According to LAK, ScB2C2 [#140] has a volume of 9.3 Å³/atom.

According to DFT (r2SCAN), NaLi2Se9 [Imm2] has a volume of 24.6 Å³/atom.

According to DFT (PBEsol), Cs2HgGeSe4 [#121] (-2.4% uniaxial strain along [110]) has a volume of 31.4 Å³/atom.

At the rVV10 level, TaNbAl [#107] shows a volume of 17.8 Å³/atom.

According to rVV10, NbO2F [#9] has a volume of 14.6 Å³/atom.

According to AM05, ReVB2 [#38] has a volume of 9.3 Å³/atom.

At the DFT (r2SCAN) level, MgGeAs2 [#33] shows a volume of 24.7 Å³/atom.

At the MACE-MPA-0 (machine-learned potential) level, Ca2LaNbO6 [#87] shows a volume of 14.9 Å³/atom.

In the lab, unstrained BaIrF6 (R-3) shows a volume of 14.38 Å³/atom (293 K, diffraction). At the SevenNet-l3i5 (machine-learned potential) level, BaIrF6 [#166] (-1.5% biaxial strain in the (11-20) plane) shows a volume of 15.3 Å³/atom.

At the DFT (PBEsol) level, HfTiN2O [#107] (+1.6% biaxial strain in the (110) plane) shows a volume of 15.8 Å³/atom.

At the MEAM (force field) level, AuCd-type MoPt (-1.6% biaxial strain in the (010) plane) shows a volume of 14.4 Å³/atom.

At the vdW-DF-cx level, Sr2YAgSe4 [P2/m] (at 8 GPa) shows a volume of 24.0 Å³/atom.